* Cd₅Se₄Te in C2/m: PBEsol calculated Eg 0.00 eV; vs lab value: CdSe0.8Te0.2 (alloy, P63mc): band gap = 1.56 eV (film, optical absorption)
* Fe₂SrO₆ in P3̄1m: HSE06 (remark: not the ground state) calculated Eg 2.31 eV
* hexagonal yttrium oxide in P3̄m1, +3.6% shear strain between [0001] and [11-20]: sX-LDA calculated Eg 5.49 eV; vs lab value: unstrained Y2O3 (Ia-3): band gap = 5.6 eV (approximate value)
* 2H-AuAlO2 in P63/mmc: PBEsol calculated Eg 0.71 eV
* Cd4SnTe5 in R-3m, on the lattice of Pb4SnTe5: r²SCAN calculated Eg 0.00 eV
* LuAP (LuAlO₃) in R3c: DD-RSH-CAM calculated Eg 8.57 eV
* AgSr₂LiAs₂ in P6̄m2: r²SCAN calculated Eg 0.65 eV
* VCdCu₂S₂Se₂ in Fmm2: HSE06 (remark: doubtful) calculated Eg 0.63 eV